HfMoO5 [Pm] was studied in GGA-PBEsol, where its volume equals 13 Å³ per atom.
Hf3SSe5 [P31m] was studied in PBE+D3(BJ), where its volume equals 24 Å³ per atom.
Within GGA-PBE, Ge2LaPd2 [I4/mmm] is found to have a volume of 20 Å³ per atom.
Within GGA-PBE, wilkmanite (trinickel tetraselenide) [C2/m] is found to have a volume of 17 Å³ per atom. Experiment gives it a volume of 16.79 Å³/atom (diffraction).
NiPt [C2/m] was studied in GGA-PBE, where its volume equals 13 Å³ per atom.
thorium [Fm-3m] was studied in PET-MAD-S 1.6 (machine-learned potential), where its volume equals 31 Å³ per atom. In experiments on it, the volume is 32.86 Å³/atom (diffraction).
2H-gallium arsenide was studied in GGA-PBE, where its volume equals 24 Å³ per atom. Experimentally, GaAs (F-43m) has a volume of 22.59 Å³/atom (diffraction).
Within PET-OMat-S (machine-learned potential), Mo2CrN3 [R32] is found to have a volume of 9 Å³ per atom.